Simulation summary

## palmierite-type Ba<sub>3</sub>Nb<sub>2</sub>O<sub>8</sub> in R-3m, biaxially strained by -2.4% in the (0001) plane, cell otherwise fixed
PBEsol results
theoretical energy gap: 4.65 eV

## InAl<sub>2</sub>As<sub>2</sub>P in Pm
PBEsol results
theoretical energy gap: 1.40 eV

## SrTe in P6<sub>3</sub>/mmc, +2.4% [11-20] uniaxial strain
revPBE0 results
theoretical energy gap: 3.26 eV
measured: unstrained SrTe (Fm-3m): smallest direct gap = 3.6 eV (optical spectroscopy)

## AgGaS2 in P3m1
rev-vdW-DF2 results
theoretical energy gap: 0.77 eV
measured: AgGaS2 (I-42d): band gap = 2.64 eV (300 K, direct, absorption)